Simulation summary

Task: estimate the PBEsol result for a mercury atom occupying an aluminum lattice site (Hg_Al) (site 2 of 2) in cadmium aluminum oxide (CdAl4O7) in C2/c (doped with 6.25% mercury).
Answer: computed width of the largest electronic gap close to EF 2.330 eV and computed HOMO-LUMO gap 0.302 eV

Q: What does HSE06@PBE give for a neutral O vacancy (site 2 of 2) in Li2TaNbO6 in R3 (40-atom cell)?
A: The computed width of the largest electronic gap close to EF is 4.076 eV and the computed HOMO-LUMO gap is 1.102 eV.

Task: estimate the r²SCAN+D4 result for neutral antisite gallium on the aluminum sublattice (Ga_Al) in gallium aluminum antimonide (Ga2AlSb3) in Cm (simulation box of 30 atoms).
Answer: computed width of the largest electronic gap close to EF 0.755 eV and computed HOMO-LUMO gap 0.755 eV

Task: estimate the HSE06@PBE result for Ge2SbTe5Y in P3m1.
Answer: computed width of the largest electronic gap close to EF 0.749 eV and computed HOMO-LUMO gap 0.749 eV

Task: estimate the GLLB-SC result for a neutral Se interstitial in Ga2TeSe in P-6m2 (32-atom cell).
Answer: computed width of the largest electronic gap close to EF 0.854 eV and computed HOMO-LUMO gap 0.854 eV
As measured, GaTe0.5Se0.5 (alloy, monoclinic, C2/m) has a band gap of 1.8 eV (nanostructure, photoluminescence).

Q: What does HSEsol give for MoSe2 in P63/mmc (under -3% of biaxial strain in the (0001) plane)?
A: The computed width of the largest electronic gap close to EF is 1.328 eV and the computed HOMO-LUMO gap is 1.328 eV.
As measured, unstrained MoSe2 (2H, P63/mmc) has a band gap of 1.08 eV (300 K, photocurrent spectroscopy).

Task: estimate the HSE06 result for an aluminum atom occupying a magnesium lattice site (Al_Mg) (next to 1 Se and 3 Te) in Mg3SeTe2 in Imm2 (1 in every 15 substituted).
Answer: computed width of the largest electronic gap close to EF 2.528 eV, computed HOMO-LUMO gap 0.000 eV and maximum atom-resolved spin moment 0.056 Bohr magnetons

Q: What does WC give for the neutral hafnium vacancy (V_Hf) (site 1 of 2) in hafnium zirconium oxide (Hf3ZrO8) in I-42m (simulation box of 24 atoms)?
A: The computed width of the largest electronic gap close to EF is 3.593 eV and the computed HOMO-LUMO gap is 0.000 eV.

Q: What does PBE give for the neutral niobium vacancy (V_Nb) (next to 1 C and 3 O) in CNb2O2Se in P2_1 (simulation box of 24 atoms)?
A: The computed width of the largest electronic gap close to EF is 0.328 eV and the computed HOMO-LUMO gap is 0.000 eV.

Q: What does HSE06 give for a chromium atom occupying a cadmium lattice site (Cr_Cd) in rock salt CdO (doped with 6.25% chromium) (remark: doubtful: the moment doesn't fit the electron count, so bands are partly filled on this k-mesh)?
A: The computed width of the largest electronic gap close to EF is 0.414 eV, the computed HOMO-LUMO gap is 0.000 eV, the total spin magnetic moment of the cell is 3.75 Bohr magnetons and the maximum atom-resolved spin moment is 2.906 Bohr magnetons.
When undoped CdO (rock-salt, Fm-3m) is measured, the band gap is 0.8 eV (298 K, indirect).

Q: What does HSEsol give for AsK2Mg2Sb in C2/c?
A: The computed width of the largest electronic gap close to EF is 1.847 eV and the computed HOMO-LUMO gap is 1.847 eV.

Q: What does PBEsol0 give for sodium aluminum phosphide (Na3AlP2) in C2/c?
A: The computed width of the largest electronic gap close to EF is 2.848 eV and the computed HOMO-LUMO gap is 2.848 eV.